* AlN with dual cation substitution by Li (4.17%) and Ta (4.17%) in the layered-hexagonal (h-BN-type) phase, layers held planar, 0 GPa, Al44Li2Ta2N48 quasirandom supercell, single configuration: r²SCAN (remark: not checked against measurements) a lattice parameter 3.310 Å, c-axis lattice constant 4.173 Å
* Ruddlesden-Popper form of Ba4Ti3O10, (001) film, in-plane biaxial strain of +2%, space group No. 42 (Fmm2), axes of the ideal parent RP cell, a ≤ b: DFT-LDA (remark: not checked against measurements) unit cell parameter a 4.029 Å, unit cell parameter b 4.029 Å, c lattice parameter 28.401 Å, V_cell/Z 230.55 Å^3, mean octahedron–anion–octahedron bond angle 173.2 deg
* layered hexagonal Al0.75Sc0.25N (layers constrained to be planar) co-doped with 8.33% Ti on the cation sublattice and 8.33% C on the anion sublattice, 0 GPa, Al32Sc12Ti4C4N44 quasirandom supercell, single configuration: DFT-LDA (remark: not checked against measurements) a lattice parameter 3.397 Å, c-axis lattice constant 4.232 Å
* Sc-substituted wurtzite Zn0.67Mg0.33O (cation-site fraction 12.5%) with compensating cation vacancies (cation-site fraction 6.25%), 0 GPa, Zn23Mg16Sc6O48 quasirandom supercell, single configuration: r²SCAN (remark: not checked against measurements) a lattice parameter 3.330 Å, c-axis lattice constant 5.009 Å
* Ge-substituted wurtzite Zn0.67Mg0.33O (cation-site fraction 4.17%) with compensating cation vacancies (cation-site fraction 4.17%), 0 GPa, Zn28Mg16Ge2O48 quasirandom supercell, single configuration: r2SCAN+rVV10 (remark: not checked against measurements) a lattice parameter 3.247 Å, c-axis lattice constant 5.124 Å
* Mg/W co-substituted Pca2₁ HfO2 (Mg on 6.25% of cation sites, W on 6.25% of cation sites), 0 GPa, Hf28Mg2W2O64 quasirandom supercell, single configuration: HSE (remark: not checked against measurements) a lattice parameter 5.244 Å, b-axis lattice parameter 5.012 Å, c-axis lattice constant 5.050 Å
* AlN with dual cation substitution by Ca (8.33%) and Hf (8.33%) in the layered-hexagonal (h-BN-type) phase, layers held planar, epitaxial constraint: wurtzite-phase (0001), biaxial strain 0%, single quasirandom configuration, Al40Ca4Hf4N48: DFT-LDA (remark: not checked against measurements) a lattice parameter 3.185 Å, c-axis lattice constant 4.474 Å
* Ho-doped polar orthorhombic Hf0.5Zr0.5O2 (Pca2₁) with Ho on 12.5% of cation sites and charge-compensating vacancies on 3.12% of O sites, 0 GPa, Hf14Zr14Ho4O62 quasirandom supercell, single configuration: DFT-LDA (remark: not checked against measurements) a lattice parameter 5.196 Å, b-axis lattice parameter 5.035 Å, c-axis lattice constant 5.076 Å
* Sr-Ti codoped zincblende GaN with 25% and 25% of the cations replaced, respectively, 0 GPa, Ga24Sr12Ti12N48 quasirandom supercell, single configuration: DFT-LDA (remark: not checked against measurements) a lattice parameter 4.724 Å
* PtCoO2 in R-3m, delafossite structure: RPBE unit-cell parameter a 2.881 Å, c lattice constant 18.020 Å; vs lab value: a = 2.823, c = 17.808 Å (delafossite, hexagonal setting, powder XRD)
* GaN with dual cation substitution by Be (16.7%) and Ge (16.7%) in the layered-hexagonal (h-BN-type) phase, layers held planar, 0 GPa, Ga32Be8Ge8N48 quasirandom supercell, single configuration: GGA-PBEsol (remark: not checked against measurements) a lattice parameter 3.213 Å, c-axis lattice constant 4.787 Å
* AlN with dual cation substitution by Mg (8.33%) and Si (8.33%) in the layered-hexagonal (h-BN-type) phase, layers held planar, epitaxial constraint: wurtzite-phase (0001), biaxial strain +3%, single quasirandom configuration, Al40Mg4Si4N48: DFT-LDA (remark: not checked against measurements) a lattice parameter 3.187 Å, c-axis lattice constant 4.215 Å
* AlN with dual cation substitution by Zn (16.7%) and Hf (16.7%) in the layered-hexagonal (h-BN-type) phase, layers held planar, epitaxial constraint: wurtzite-phase (0001), biaxial strain -3%, single quasirandom configuration, Al32Zn8Hf8N48: DFT-LDA (remark: not checked against measurements) a lattice parameter 3.097 Å, c-axis lattice constant 4.902 Å
* Lu2Au2In in P4/mbm: r²SCAN (remark: the lattice has imaginary phonons at 295 K in one or more functionals) unit-cell parameter a 7.7984 Å
* (La + V)-doped rutile TiO2 (16-f.u. cell, Ti sites substituted with 1 La and 1 V), lowest-energy configuration in the search, zero-stress geometry, symmetry P1, a ≤ b along the parent rutile axes: GGA-PBEsol (remark: not checked against measurements; the rutile cell is partly reconstructed; the rutile cell can't hold a distortion that may lower it) unit cell parameter a 4.641 Å, unit cell parameter b 4.646 Å, c lattice parameter 2.996 Å, V_cell/Z 32.28 Å^3, maximum deviation of the cell angles from 90° 1.5 deg
* GaN with dual cation substitution by Zn (6.25%) and W (2.08%) in the layered-hexagonal (h-BN-type) phase, layers held planar, 0 GPa, Ga44Zn3WN48 quasirandom supercell, single configuration: r²SCAN (remark: not checked against measurements) a lattice parameter 3.309 Å, c-axis lattice constant 4.760 Å
* layered hexagonal (held flat) Al0.67Sc0.33N with Ca on 2.08% of the cation sites and Ti on 2.08% of the cation sites, stress-free, one quasi-random Al30Sc16TiCaN48 cell: GGA-PBEsol (remark: not checked against measurements) a lattice parameter 3.453 Å, c-axis lattice constant 4.281 Å
* Mg/Ta co-substituted Pca2₁ HfO2 (Mg on 3.12% of cation sites, Ta on 6.25% of cation sites), 0 GPa, Hf29Ta2MgO64 quasirandom supercell, single configuration: r2SCAN+rVV10 (remark: not checked against measurements) a lattice parameter 5.224 Å, b-axis lattice parameter 5.004 Å, c-axis lattice constant 5.035 Å
* GaN with dual cation substitution by Mg (8.33%) and Ti (8.33%) in the layered-hexagonal (h-BN-type) phase, layers held planar, epitaxial constraint: wurtzite-phase (0001), biaxial strain 0%, single quasirandom configuration, Ga40Mg4Ti4N48: r²SCAN (remark: not checked against measurements) a lattice parameter 3.211 Å, c-axis lattice constant 4.950 Å
* SrZrO3 perovskite (1 W_Zr + 1 Sr vacancy per 8 f.u.), stress-free P1 cell, most stable ordering found, pseudocubic frame with a ≤ b ≤ c: GGA-PBEsol (remark: not checked against measurements) unit cell parameter a 4.057 Å, unit cell parameter b 4.063 Å, c lattice parameter 4.082 Å, V_cell/Z 67.28 Å^3, mean octahedron–anion–octahedron bond angle 158.3 deg, maximum deviation of the cell angles from 90° 0.3 deg
* layered hexagonal (held flat) AlN with Ca on 16.7% of the cation sites and Si on 16.7% of the cation sites, clamped to the wurtzite phase's (0001) plane at -1% biaxial strain, one quasi-random Al32Ca8Si8N48 cell: GGA-PBEsol (remark: not checked against measurements) a lattice parameter 3.156 Å, c-axis lattice constant 4.898 Å
* polar orthorhombic ZrO2 (space group Pca2_1) with 6.25% of the cations replaced by V and 3.12% of the anions replaced by N, 0 GPa, Zr30V2O62N2 quasirandom supercell, single configuration: HSE (remark: not checked against measurements) a lattice parameter 5.293 Å, b-axis lattice parameter 5.039 Å, c-axis lattice constant 5.075 Å
* perovskite-phase CaTiO3 with Na occupying 4 of the Ca sites and Nb occupying 4 of the Ti sites in 8 formula units, one SQS supercell relaxed to zero stress, P1 symmetry, pseudocubic a ≤ b ≤ c: DFT-LDA (remark: not checked against measurements) unit cell parameter a 3.799 Å, unit cell parameter b 3.810 Å, c lattice parameter 3.817 Å, V_cell/Z 55.23 Å^3
* layered-hexagonal AlN (constrained flat) with O at a 6.25% anion-site fraction and cation vacancies at a 2.08% cation-site fraction for charge balance, clamped to the wurtzite phase's (0001) plane at +2% biaxial strain, Al47N45O3 cell: r2SCAN+rVV10 (remark: not checked against measurements) a lattice parameter 3.166 Å, c-axis lattice constant 4.279 Å
* Y-substituted AlN in the layered hexagonal phase, kept flat, with Y at 33.3% cation-site occupancy, epitaxial constraint: wurtzite-phase (0001), biaxial strain -3%, single quasirandom configuration, Al32Y16N48: r2SCAN+rVV10 (remark: not checked against measurements) a lattice parameter 3.245 Å, c-axis lattice constant 5.703 Å
* Ruddlesden-Popper Sr5Ti4O13 with 1 La for Sr and 1 Sc for Ti in 2 formula units, lowest arrangement found, stress-free, space group P1, the ideal Ruddlesden-Popper cell's axes a ≤ b: DFT-LDA (remark: not checked against measurements) unit cell parameter a 3.857 Å, unit cell parameter b 3.863 Å, c lattice parameter 35.732 Å, V_cell/Z 266.22 Å^3, mean octahedron–anion–octahedron bond angle 169.4 deg, maximum deviation of the cell angles from 90° 0.2 deg
* Y-substituted AlN in the layered hexagonal phase, kept flat, with Y at 8.33% cation-site occupancy, epitaxial constraint: wurtzite-phase (0001), biaxial strain -3%, single quasirandom configuration, Al44Y4N48: r2SCAN+rVV10 (remark: not checked against measurements) a lattice parameter 3.071 Å, c-axis lattice constant 5.580 Å
* (110) superlattice composed of the perovskites SrTiO3 and CaTiO3, 1 and 3 cation planes in turn, stress-free, space group Pcc2, pseudocubic axes a ≤ b: DFT-LDA (remark: not checked against measurements) unit cell parameter a 3.784 Å, unit cell parameter b 3.784 Å, c lattice parameter 3.826 Å, V_cell/Z 54.79 Å^3, mean octahedron–anion–octahedron bond angle 156.5 deg, maximum deviation of the cell angles from 90° 0.1 deg
* RP-phase Sr5Ti4O13 co-doped with 1 La and 1 Na at the Sr site per 2 f.u., lowest-energy arrangement found, stress-free, space group P1, axes of the ideal Ruddlesden-Popper cell with a ≤ b: r2SCAN+rVV10 (remark: not checked against measurements) unit cell parameter a 3.874 Å, unit cell parameter b 3.874 Å, c lattice parameter 36.092 Å, V_cell/Z 270.80 Å^3, mean octahedron–anion–octahedron bond angle 170.9 deg
* Ca/Hf co-doped rocksalt Al0.75Sc0.25N with 8.33% Ca and 8.33% Hf on the cation sites, 0 GPa, Al28Sc12Hf4Ca4N48 quasirandom supercell, single configuration: r2SCAN+rVV10 (remark: not checked against measurements) a lattice parameter 4.299 Å
* KTaO3 in its perovskite form, (110) epilayer, -2% equibiaxial strain, Amm2, pseudocubic axes chosen so that a ≤ b: GGA-PBEsol (remark: not checked against measurements) unit cell parameter a 3.975 Å, unit cell parameter b 3.975 Å, c lattice parameter 3.907 Å, V_cell/Z 61.70 Å^3, mean octahedron–anion–octahedron bond angle 179.0 deg, maximum deviation of the cell angles from 90° 1.9 deg
* Al/V co-substituted Pca2₁ ZrO2 (Al on 3.12% of cation sites, V on 3.12% of cation sites), 0 GPa, Zr30AlVO64 quasirandom supercell, single configuration: r²SCAN (remark: not checked against measurements) a lattice parameter 5.309 Å, b-axis lattice parameter 5.053 Å, c-axis lattice constant 5.083 Å